DFT results

According to DFT-HSE06, tetragonal NbAuAl₂ (space group No. 123) ((100)-plane biaxial strain: +1%) has a theoretical band gap of 0.00 eV.

According to DFT-HSE06, monoclinic RbKAuSb (space group No. 11) has a theoretical band gap of 1.46 eV.

According to DFT-HSE06, tetragonal ordered In₀.₅Al₀.₅Sb (space group No. 115) has a theoretical band gap of 1.15 eV.

According to HISS, orthorhombic ScGe₂ (space group No. 63) (+3.6% axial strain in the [001] direction) has a theoretical band gap of 0.00 eV. Experimentally, unstrained ScGe2 (Cmcm) has a band gap of 0 eV (a metal, no gap).

According to DFT-HSE06, tetragonal V₂SiSb₃ (space group No. 115) (same cell size and shape as Ti₂SiSb₃) has a theoretical band gap of 0.00 eV.

According to DFT (LDA), WMoAgAl9 (space group P312) has a theoretical band gap of 0.00 eV.

According to PBEsol+U, monoclinic CuTaO₃ (space group No. 12) has a theoretical band gap of 2.38 eV. As measured, CuTaO3 (R-3c) has a band gap of 2.23 eV (powder, diffuse reflectance).

At the mBJ level, half-Heusler ScAuSn (space group No. 216) (8 GPa) shows a theoretical band gap of 0.29 eV.

According to DFT-HSE06, Sc3GaN4 (space group I4/mmm) (at 7.5 GPa) has a theoretical band gap of 1.58 eV.

According to SG4, hexagonal Ca₃SeC₃ (space group No. 187) (-0.75% axial strain in the [0001] direction) has a theoretical band gap of 1.05 eV.

According to DFT-PBEsol, rhombohedral NaAlS₂ (space group No. 160) has a theoretical band gap of 2.36 eV.

At the DFT (LDA) level, rhombohedral Pd₂CuSn₄ (space group No. 166) shows a theoretical band gap of 0.00 eV.